Formula	Space group	Case	Method	Remark	Result	experiment
orthorhombic Pd3In	Pmmn	Zn substitutional on In (Zn(In)), 1 in 8	PBEsol	-	substitutional energy 0.65 eV	-
tetragonal LiPdH	P4/mmm	neutral Li vacancy (V(Li)), 48-atom cell	HSE06	-	electronic density of states near the Fermi level (within about 0.4 eV) 0.107 states/eV per atom	-
tetragonal MoNi2Cu	P4/mmm	Zn substitutional on Ni (Zn(Ni)), 1 in 16	r2SCAN	-	unit-cell parameter a 2.600 Å; lattice parameter c 7.099 Å; average of the 12 shortest interatomic distances from the doping site 2.602 Å; relative variation of the volume per atom 0.685 %	-
SrMnSb2	P4/nmm	(100) surface, 6.5 Å film	HSE06	not the ground state; doubtful	electron work function 3.54 eV	-
trigonal Cu2AsCl(11-20) surface	P3m1	6.6 Å film	r2SCAN	-	mean nearest-neighbour distance 2.305 Å; film thickness measured between the outermost atomic centers 7.197 Å; shortest nearest-neighbor distance 2.169 Å	-
trigonal Ce2N2Se(10-11) surface	P-3m1	6.1 Å film	HSE06	-	mean nearest-neighbour distance 2.263 Å; film thickness measured between the outermost atomic centers 4.658 Å; shortest nearest-neighbor distance 2.021 Å	-
D019 WCo3	P63/mmc	-	MACE-MPA-0 (machine-learned potential)	-	E_form -0.08 eV/atom	-
monoclinic AlVNb2O8	Cm	-	r2SCAN	-	D_calc 4.421 g/cm³; mean nearest-neighbour distance 1.879 Å; unit-cell parameter a 12.37 Å; cell parameter along the b axis 3.792 Å; lattice parameter c 6.582 Å; ∠(a, c) of the conventional cell 107.7 deg	-
trigonal Ca2RuZn6(0001) surface	P-3m1	17.4 Å film	HSE06	doubtful: it includes the strain energy of another functional's geometry	specific surface energy 0.72 J/m²	-
MgZn7O8	Cm	neutral Zn vacancy (site 5 of 7), 32-atom cell	LDA	doubtful: the moment doesn't fit the electron count, so bands are partly filled on this k-mesh	total magnetization of the cell 1.812 μ_B; maximum site-projected spin moment 0.411 μ_B	-
cubic BaSrMgIn(110) surface	F-43m	5.8 Å film	PBEsol	-	electron work function 2.61 eV	-
Ti4Fe	I4/m	(100) surface, 7.1 Å film	LDA	-	electronic density of states near the Fermi level (within about 0.2 eV) 1.464 states/eV per atom	-
rhombohedral SrNiCu2(11-20) surface	R3m	10.3 Å film	HSE06	-	calculated energy gap 0.00 eV	-
Al2B4SbAs5	Cm	-	vdW-DF-C09	-	electronic density of states near the Fermi level (within about 0.4 eV) 0.158 states/eV per atom	-
thoreaulite (Ta2SnO6)	-	Fe substitutional on Ta (Fe(Ta)), 1 in 8	PBEsol	doubtful: differences from other cells or methods may come from unequal k-meshes, smearings or other settings	maximum site-projected spin moment 1.843 μ_B	-
tetragonal W5Mo(101) surface	P4/mmm	12.0 Å film	HSE06	-	electronic density of states near the Fermi level (within about 0.2 eV) 0.496 states/eV per atom	-
trigonal tantalum disilicide (TaSi2)	P3212	W substitutional on Si (W(Si)), 1 in 18	HSE06	-	substitutional energy 2.76 eV	-
orthorhombic La2GdAl3F18	Immm	-	PBEsol	-	highest Γ-point phonon frequency of the simulation cell 649.6 cm⁻¹; maximum site-projected spin moment 6.862 μ_B; formation energy referenced to the Fm-3m phases of LaAlF6 and GdAlF6 2.481 meV/atom	-
wolframite-type gallium orthotantalate	-	-	PBEsol	-	calculated widest gap in the density of states around EF 3.512 eV; calculated E_gap (HOMO-LUMO) 3.512 eV	band gap 4.61 eV (powder, diffuse reflectance)
hexagonal dipalladium silicide (Pd2Si)	P-62m	Re substitutional on Si (Re(Si)) (site 2 of 2), 11.1% Re	HSE06	-	electronic density of states near the Fermi level (within about 0.4 eV) 0.227 states/eV per atom	-
Nb6CN5	P-6m2	P substituting for N (site 2 of 3), 1 in 20	MS-PBEl	doubtful: it includes the strain energy of another functional's geometry	substitutional energy 2.55 eV	-
triclinic Y3RhGe3	P-1	-	HSE06	-	electronic density of states near the Fermi level (within about 0.4 eV) 0.416 states/eV per atom	-
rhombohedral zirconium disulphide (ZrS2)	R-3m	2D form, 3 layers	r²SCAN+D3(BJ)	-	cleavage energy Ecl 0.33 J/m²	-
rhombohedral PdNi3	R-3m	-	r2SCAN	-	magnetic moment per atom 0.64 μB per atom	Ni0.75Pd0.25 (alloy, Fm-3m): saturation moment per atom 0.59 μB
tetragonal Ti2Co3Al3	P4mm	neutral Co vacancy (V(Co)) (next to 2 Al, 6 Co and 4 Ti), 32-atom cell	r²SCAN-L	-	electronic density of states near the Fermi level (within about 0.4 eV) 0.667 states/eV per atom	-
Ba2ZnSi2O7	C2/c	Rb substituting for Ba, 25% Rb	mBEEF	-	total magnetization of the cell 1 μ_B; maximum site-projected spin moment 0.167 μ_B	-
BaSrPt	F-43m	Au substituting for Pt, 1 in 8	mBEEF	doubtful: it includes the strain energy of another functional's geometry	substitutional energy 0.27 eV	-
tetragonal Cr2As(100) surface	P4/nmm	5.2 Å film	MS0	doubtful	electronic density of states near the Fermi level (within about 0.2 eV) 0.420 states/eV per atom; spin polarization P close to the Fermi level 40.14 %; maximum site-projected spin moment 3.460 μ_B	-
trigonal BaCaAu2As2(11-20) surface	P-3m1	8.9 Å film	PBEsol	-	electron work function 3.41 eV	-
orthorhombic ordered Mg0.5Zn0.5S	Pnma	-	HSE06	-	calculated energy gap 3.65 eV	-
hexagonal TiNb2Zn6	P6/mmm	neutral interstitial H atom (H(i)), 27-atom cell, from the pure elements	PET-OMAD-S (machine-learned potential)	-	defect formation enthalpy ΔHf 0.18 eV	-
zinc-blende indium mononitride	-	Au substitutional on In (Au(In)), 1 in 27	r2SCAN	-	unit-cell parameter a 5.001 Å; average of the 4 shortest interatomic distances from the doping site 2.215 Å; relative variation of the volume per atom 0.094 %	-